First-principles data

Hf$_{2}$Zr$_{2}$Se$_{5}$S$_{3}$, two-dimensional structure by BLYP => CBM depth below vacuum 4.88 eV
Li$_{2}$SrNb$_{2}$O$_{7}$ (space group No. 63) by GGA-PBEsol => length of lattice vector a 17.96 Å, b lattice parameter 5.585 Å, length of lattice vector c 5.570 Å; vs measured: a = 18.007, b = 5.598, c = 5.592 Å (diffraction, on the paper's own axes)